Calculated properties

1. theophrastite (H2NiO2), 2D sheet, 2 monolayers: rev-vdW-DF2 hole effective mass mh* harmonically averaged over directions 1.124 m_e, maximum local spin moment 1.584 μB
2. InAl3As3Sb (Cm): PBE hole effective mass mh* harmonically averaged over directions 0.164 m_e
3. PdSeO3 (P21/m): rev-vdW-DF2 hole effective mass mh* harmonically averaged over directions 2.165 m_e
4. WS2 (P63/mmc): PBE+D3(BJ) hole effective mass mh* harmonically averaged over directions 0.628 m_e; vs measured: WS2 (single layer, P63/mmc): hole mass = 0.4 m_e (monolayer, film, 110 K, ARPES)